Calculated properties

Crystal, Symmetry, System, Theory, Remark, Highest phonon wavenumber at q = 0 (without LO–TO splitting) [cm⁻¹], lab value
GaSb3Se3Te3, Pm, on the lattice of InSb3Se3Te3, rVV10, without LO-TO splitting, 188, -
Si4Ge3Sn, Pm, -, PET-OMAD-S (machine-learned potential), without LO-TO splitting, 462, -
monoclinic SnGeSe₄, "C2, monoclinic", -, vdW-DF2, doubtful: it relaxed to a cell whose proportions differ from the given one's by over 8%; without LO-TO splitting, 247, -
orthorhombic HfZr₂N₂, "Immm, orthorhombic", -, HSE, without LO-TO splitting, 551, -
orthorhombic MoWAl₄, "Cmmm, orthorhombic", -, GGA-PBEsol, without LO-TO splitting, 337, -
monoclinic SrPb₅S₆, "C2/m, monoclinic", at p = 1.5 GPa, GGA-PBEsol, without LO-TO splitting, 242, -
rhombohedral MgCdO₂, "R3m, rhombohedral", -, r²SCAN, without LO-TO splitting, 577, -
ZnSiP2, Pna21, -, HSE, without LO-TO splitting, 512, ZnSiP2 (I-42d): highest zone-centre phonon = 494 cm⁻¹ (optical phonon spectroscopy)
orthorhombic Sc₂NiSb, "Amm2, orthorhombic", -, GGA-PBEsol, without LO-TO splitting, 246, -
A-type Y2O3, P-3m1, -, r²SCAN, without LO-TO splitting, 504, "Y2O3 (Ia-3): highest zone-centre phonon = 592 cm⁻¹ (powder, Raman)"
tetragonal Cd₃Hg₂Se₅, "I4̄m2, tetragonal", -1% [100] uniaxial strain, GGA-PBEsol, without LO-TO splitting, 189, -
HgIn4Sb4S, R3m, +1% uniaxial strain along [1-100], CHGNet 0.3.0 (machine-learned potential), without LO-TO splitting, 209, -